Computed values

| Formula | Symmetry | System | measured | Theory | Result |
|---|---|---|---|---|---|
| niobium triselenide | P2₁/m | - | - | r2SCAN+rVV10 | exfoliation energy 24.12 meV/Å² |
| NbReSi | P-62m | - | - | r²SCAN | density 11.45 g/cm³; energy above competing phases 9 meV/atom; cohesive energy 6.78 eV/atom; states at Fermi level 0.70 per eV per atom |
| Y2Ni5B4 | C2/m | (001) surface | - | RPA, on RPBE's structures | adsorption energy of CO in the RPA -1.76 eV |
| AsSeO4F3 | P212121 | - | - | HSE06+D3 | calculated least direct gap 4.86 eV; density 3.71 g/cm³; energy above competing phases 62 meV/atom |
| La2PdCu5 | P21/m | - | - | r²SCAN | net moment 0.00 μB per atom |
| ilmenite sodium antimonate | - | no spin | NaSbO3 (R-3): volume = 12.92 Å³/atom (diffraction) | r²SCAN | volume 13.0 Å³ per atom |
| Zr₃Ga₂ | P4/mbm | (201) surface | - | r²SCAN | work function 4.21 eV |
| molybdenum digermanide | Pnma | dilute solid solution of silver | - | r²SCAN | heat of solution of Ag 2.53 eV; heat of solution of Ag at saturation 2.53 eV; change of volume by one atom of Ag 4.6 Å³ |